## cubic SnRe3C [No. 221]
PET-OMat-S (machine-learned potential) results
formation energy: 0.48 eV/atom

## tetragonal lithium hydroxide [No. 129]
DFT-LDA results
volume: 8.0 Å³/atom
experiment: volume 9.08 Å³/atom (diffraction)

## tetragonal Y2GaSc2N5 [No. 139]
GGA-PBEsol results
lattice constant a: 3.309 Å
lattice constant c: 22.51 Å
density: 5.491 g/cm³
mean distance to the nearest neighbour: 2.159 Å
shortest distance from Ga to its first shell of neighbours: 2.033 Å
longest distance from Ga to its first shell of neighbours: 2.033 Å

## orthorhombic Al11Ga [No. 38], +2.25% shear strain between [010] and [001]
PBE+D3(BJ) results
theoretical band gap: 0.00 eV

## trigonal H2Sb2HfO6 [No. 164]
HSE06@PBE results
theoretical smallest direct gap: 4.724 eV

## rhombohedral MoWS4 [No. 160], +1% biaxial strain in the (0001) plane
PBE+D3(BJ) results
mean electron effective mass: 0.66 m_e

## trigonal PbGe2Se3 [No. 164]
GGA-PBE results
lowest optical phonon at the zone centre (negative if imaginary): -73.12 cm⁻¹

## tetragonal calcium metaniobate [No. 136]
PW91 results
hole mass (harmonic mean over directions): 2.457 m_e

## monoclinic CdCu5O6 [No. 8]
MACE-MPA-0 (machine-learned potential) results
formation energy: -0.65 eV/atom

## 3R-MoS2 [R3m], -3% biaxial strain in the (0001) plane, other dimensions held
PBE+D2 results
mean electronic relative permittivity: 13.16
experiment: unstrained MoS2 (P63/mmc): electronic permittivity 6.2 (single crystal, along c, oscillator fit to polarized infrared reflectance)

## monoclinic La2SrP2Cl2 [No. 9], -1% biaxial strain in the (001) plane
GGA-PBEsol results
longest distance from Cl to its first shell of neighbours: 3.831 Å
strain normal to the (001) plane: 0.786 %

## tetragonal Cd2BaPAs [No. 99]
PET-MAD-S 1.6 (machine-learned potential) results
lowest optical phonon at the zone centre (negative if imaginary): 52.06 cm⁻¹

## orthorhombic PbCsBr2I [No. 47]
DFT-LDA results
remark: doubtful: it includes the strain energy of another functional's geometry
formation energy: -1.37 eV/atom

## Ge2ZrHfO6 [Amm2]
GGA-PBE results
volume: 14.4 Å³/atom

## CuInSn [Cm]
GGA-PBEsol results
remark: doubtful
density of states within about 0.2 eV of the Fermi level: 0.328 states/eV per atom

## BeSc2P2S [P-6m2]
HSE results
theoretical smallest direct gap: 1.964 eV